Computed values

DFT-r2SCAN run on Hf₄C₃O (space group Cmmm, orthorhombic) finished: volume = 12.3 Å³/atom
DFT-r2SCAN run on TaYSi (space group P4/nmm, tetragonal) finished: volume = 20.7 Å³/atom
DFT-r2SCAN run on Al₂Ag₉K (space group I4₁/amd, tetragonal) finished: volume = 19.3 Å³/atom
r²SCAN+rVV10 run on Mg₃O₄H₂ (space group P3̄m1, trigonal) finished: volume = 8.5 Å³/atom
r²SCAN+rVV10 run on chalcopyrite lithium gallium ditelluride finished: volume = 29.5 Å³/atom
DFT-r2SCAN run on CsCl-type lead monosulfide finished: volume = 24.1 Å³/atom [observed: PbS (Fm-3m): volume 26.15 Å³/atom (diffraction)]
DFT-r2SCAN run on YMgNi4 (space group F-43m) finished: volume = 13.9 Å³/atom
DFT-r2SCAN run on Cu₄KS₃ (space group P4/mmm, tetragonal) finished: volume = 17.3 Å³/atom